DFT results

| compound | symmetry | case | theory | remark | result | experiment |
|---|---|---|---|---|---|---|
| SrCu3InS4 | Ama2 | - | PET-OMat-S (machine-learned potential) | - | volume per atom 20.5 Å³/atom | - |
| VLiTe2 | P3m1 | - | r2SCAN meta-GGA | - | average DOS within approximately ±0.4 eV of the Fermi level 0.538 states/eV per atom; relative energy E_rel (reference: P63/mmc ordering) 117.5 meV/atom | - |
| Pt7Co3 | C2/m | - | DFT (PBEsol) | - | a 13.76 Å; b 3.804 Å; lattice parameter c 5.389 Å; calculated density 18.52 g/cc; average nearest-neighbor distance 2.632 Å; β (conventional cell) 101.5 ° | - |
| TiNbRu2Co2 | Imm2 | - | DFT-LDA | doubtful: it includes the strain energy of another functional's geometry | ΔHf -0.20 eV per atom | - |
| AlB5N6 | P3m1 | ε_biax = -3.6% in the (10-10) plane, all other strains zero | GFN1-xTB (tight binding) | - | strain energy per atom 48.42 meV/atom; mean biaxial stress (tension positive) -34.74 GPa | - |
| Cr4WTa5 | P4/mmm | at 3 gigapascals | r2SCAN meta-GGA | - | average DOS within approximately ±0.2 eV of the Fermi level 0.934 states/eV per atom | - |
| L21 AlCo2Ta | - | - | DFT (PBEsol) | - | average DOS within approximately ±0.2 eV of the Fermi level 0.466 states/eV per atom; ⟨vF⟩ 2.791 10⁵ m/s; spin polarization near the Fermi level 10.87 %; largest single-site spin moment (m_max) 0.970 μ_B; MAE per atom (> 0 for easy axis) 0.000 meV/atom; magnetocrystalline anisotropy constant K (K > 0 for an easy axis) 0.000 MJ/m³ | ordered moment = 0.75 μB (for Co) |
| C6H8N8O8 | C2/m | at 6 gigapascals | rVV10 | doubtful: the cell isn't fully relaxed | conduction-band effective mass 1.19 m_e | - |
| MnZn4Sn | R3m | - | DFT (PBEsol) | - | magnetic moment 0.00 Bohr magnetons per atom | - |
| Ga4Ti5Hf | P4/m | - | r2SCAN meta-GGA | - | ΔHf -0.46 eV per atom | - |
| TaCs3Se4 | I-42m | - | DFT (PBEsol) | without LO-TO splitting | highest-frequency Γ mode without LO–TO splitting 272 cm^-1 | - |
| NbZrCN | Pmma | ε_biax = +1% in the (001) plane, all other strains zero | r2SCAN meta-GGA | - | average nearest-neighbor distance 2.268 Å; shortest center-to-vertex distance in the C coordination polyhedron 2.270 Å; maximum distance from C to its first-shell neighbors 2.322 Å | - |
| SnPb2SiSb4 | I-4 | at 3 gigapascals | PET-MAD-S 1.6 (machine-learned potential) | - | volume per atom 26.7 Å³/atom | - |
| tetraindium tritelluride | Pnnm | ε_biax = -3% in the (100) plane | DFT (PBEsol) | - | calculated VBM–CBM gap 0.00 eV | unstrained In4Te3 (Pnnm): band gap = 0.46 eV |
| Cu2Mg2Ba3As4 | P-3m1 | uniaxial strain ∥ [11-20]: +2% | PET-OMAD-S (machine-learned potential) | - | volume per atom 25.5 Å³/atom | - |
| WTa3B3 | R3m | - | r2SCAN meta-GGA | - | ΔHf -0.45 eV per atom | - |
| Cu2MnMgN | P4/mmm | - | PBEsol+DMFT | - | long-time d-shell moment in the paramagnet (maximum over sites) 2.797 μ_B; largest instantaneous d-shell magnetic moment 3.077 μ_B | - |
| InB6N4P3 | Imm2 | - | r2SCAN meta-GGA | - | a 2.965 Å; b 2.965 Å; lattice parameter c 30.27 Å; calculated density 4.101 g/cc; average nearest-neighbor distance 1.783 Å | - |
| MgCa4SrS6 | C2/m | - | DFT (PBEsol) | - | calculated VBM–CBM gap 2.28 eV | - |
| Sc2BiSbS6 | Cm | on the lattice of Sc2BiSbSe6 | r²SCAN+rVV10+SOC | - | conduction-band effective mass 1.28 m_e | - |
| MnCrFe2 | Fm-3m | - | DFT (PBEsol) | - | elastic constant C12 215.7 GPa; elastic constant C44 153.7 GPa; largest single-site spin moment (m_max) 2.163 μ_B; ν (Hill average) 0.328; aggregate compressional wave velocity VP 6.694 km/s; transverse wave speed cT in a polycrystalline solid 3.389 km/s | - |
| InMgRbTe2 | Cmme | - | MS2 | - | calculated VBM–CBM gap 0.00 eV | - |
| Bi3Sn2Au6Sb | Amm2 | uniaxial strain ∥ [001]: +1.6% | vdW-DF2 | - | average DOS within approximately ±0.4 eV of the Fermi level 0.420 states/eV per atom | - |
| AlHf3 | Pm-3n | - | HSE06 hybrid DFT | doubtful: the average over energy may be far from the value at the Fermi level itself, and can even change the other way | average DOS within approximately ±0.2 eV of the Fermi level 0.824 states/eV per atom | - |
| CuCo2Ta | Fm-3m | - | DFT (PBEsol) | - | softest optical mode frequency at q = 0 (negative if unstable) 187.4 cm^-1 | - |
| BaGe3Te4 | Pm | -0.75% biaxial strain in the (100) plane | DFT-LDA | - | directionally averaged hole effective mass (harmonic mean) 0.336 m_e | - |
| CuScF6 | R-3m | - | MS-PBEl | doubtful: it includes the strain energy of another functional's geometry | ΔHf -2.19 eV per atom | - |
| CdLi2SiTe4 | I-42m | - | DFT (PBEsol) | doubtful | conduction-band effective mass 0.23 m_e | - |
| brownmillerite Fe2Sr2O5 | Pbcm | under uniaxial strain of +1.6% in the [010] direction, other dimensions fixed | r2SCAN meta-GGA | - | average nearest-neighbor distance 2.038 Å; shortest center-to-vertex distance in the O coordination polyhedron 1.873 Å; maximum distance from O to its first-shell neighbors 1.971 Å | - |
| PbSnLa4Ge4 | P4/m | - | optPBE-vdW | - | ΔHf -0.79 eV per atom | - |
| O1-NiO2 | P-3m1 | -3% uniaxial strain along [0001] | r²SCAN+D3(BJ) | doubtful: two programs disagree under rVV10 | directionally averaged hole effective mass (harmonic mean) 3.398 m_e | - |
| Fr2AsOF5 | I4mm | at 1.5 GPa | r²SCAN+D3(BJ) | - | volume per atom 20.0 Å³/atom | - |